First-principles data

At the r²SCAN level, W3Cr5 (Amm2) shows a density of 12.14 g/cm³, an energy above competing phases of 163 meV/atom, a cohesive energy of 5.00 eV/atom and a states at Fermi level of 0.21 per eV per atom. At the HSE level, Mg3MoO6 (R3) shows a calculated least direct gap of 4.02 eV and a calculated band gap with spin-orbit coupling of 3.83 eV. According to HSE, α-hafnium molybdate has a calculated least direct gap of 4.79 eV. According to r2SCAN+rVV10, the Mg4TeSe3(120) surface (Pmn21) has a surface energy of 0.54 J/m². According to r2SCAN+rVV10, Ba3Pd4Bi4 (Immm) has a volume of 28.9 Å³ per atom. At the r2SCAN+rVV10 level, SrSmAlO4 (I4mm) (remark: 4f moments left out) shows a net moment of 0.00 μB per atom. At the HSE level, Cu6CdGeS8 (F-43m) shows a density of 4.54 g/cm³ and an energy above competing phases of 123 meV/atom. At the TDDFT on the F centre (PBE0, in an embedded cluster) level, Sr2TeS (R-3m) shows a mean energy of the F centre's absorption band by TDDFT of 2.15 eV, a photon energy of the lowest part of the F centre's band by TDDFT of 1.78 eV and a splitting of the F centre's band by TDDFT of 0.55 eV. According to r2SCAN+rVV10, the Sc2RuAu(311) surface (Fm-3m) has a surface energy of 1.95 J/m². According to r²SCAN, YAl (Cmcm) (no spin) has an energy of formation of -0.46 eV per atom. According to r²SCAN, Sc12C5N (C2/m) has a shear modulus of 40 GPa and a Young's modulus of 104 GPa. At the r²SCAN level, hafnium phosphide (Fm-3m) shows a volume of 17.8 Å³ per atom. According to HSE, ScGa(BO3)2 (R-3) has a calculated band gap of 6.51 eV. When GaN (wurtzite, P63mc) is measured, the band gap is 3.45 eV (298 K). At the evGW0 level, NaCl-type gallium nitride shows a calculated band gap of 2.06 eV. At the r2SCAN+rVV10 level, CuInSnS4 (I-4) (elements: metals) shows an energy of the cheapest swap of two unlike atoms of 0.32 eV. At the r2SCAN+rVV10 level, Cs2BaP2O6 (R-3m) shows a volume of 18.9 Å³ per atom. At the r2SCAN+rVV10 level, HgCd3Te4 (P-43m) shows a shear modulus of 13 GPa and a Young's modulus of 37 GPa. At the r²SCAN level, BiMgCrO5 (P21/c) (bands: r2scan) shows a width W of the frontier d bands of 0.62 eV, a strongest hopping in the frontier d bands of 0.113 eV and a spread of the frontier d orbitals' levels of 0.05 eV. According to r²SCAN, the orthorhombic barium indate(010) surface has an ionization potential of 5.41 eV. In experiments on ZnWO4 (P2/c), the bulk modulus is 145 GPa (wolframite, powder, high-pressure x-ray diffraction). At the GGA-PBEsol level, monoclinic zinc tungstate shows a bulk modulus of 157 GPa. According to r²SCAN, the Ag26MgF27(110) surface (Fm-3m) has a work function of 5.02 eV. According to HSEsol, PdZn15Sn16Sb32 (P-4) has a volume of 30.8 Å³ per atom. At the r²SCAN level, the CrB-type nickel monoboride(111) surface (remark: on (111), next to B and Ni) shows an energy of NH3's fragments side by side in r2SCAN of -1.31 eV. At the HSE level, Cu2CdSiO4 (I-4) shows an energy of formation of -1.34 eV per atom.